{"compound": "PdP2O6", "space_group": "Pmna", "lab value": "volume = 13.41 Å³/atom (diffraction)", "method": "HSE06", "mean atomic volume [Å3/atom]": 14.2}
{"compound": "tetragonal La2Rh4NiPdB2", "space_group": "I4/mmm, #139", "system": "+1.5% strain applied along the [001] axis", "method": "MACE-MPA-0 (machine-learned potential)", "mean atomic volume [Å3/atom]": 15.7}
{"compound": "trigonal WMo3SSe7", "space_group": "P3m1, #156", "system": "at 3 GPa", "method": "r²SCAN+D3(BJ)", "lattice constant a [Å]": 3.253, "lattice parameter c [Å]": 24.98, "density [g/cm³]": 7.662, "mean nearest-neighbour distance [Å]": 2.494, "shortest bond length from S to its first coordination sphere [Å]": 2.408, "maximum distance from S to its first-shell neighbors [Å]": 2.408}
{"compound": "tetragonal HfZrW2V4Ge4", "space_group": "I4mm, #107", "method": "r2SCAN", "frequency of the lowest Γ-point optical mode (negative values denote imaginary frequencies) [cm^-1]": 78.24}
{"compound": "cubic PdCu4Sb", "space_group": "F-43m, #216", "method": "SCAN", "average DOS within approximately ±0.2 eV of the Fermi level [states/eV per atom]": 0.382}
{"compound": "orthorhombic Ca2Ga2O5", "space_group": "Fmmm, #69", "method": "r2SCAN", "effective mass of electrons [m₀]": 0.34}
{"compound": "orthorhombic MoNiGa", "space_group": "Imma, #74", "method": "PET-OMat-S (machine-learned potential)", "mean atomic volume [Å3/atom]": 13.3}
{"compound": "SrRhF6", "space_group": "R-3", "method": "N12", "average DOS within approximately ±0.2 eV of the Fermi level [states/eV per atom]": 0.962, "spin polarization near the Fermi level [%]": -97.89, "highest spin magnetic moment among all atomic sites [Bohr magnetons]": 0.667}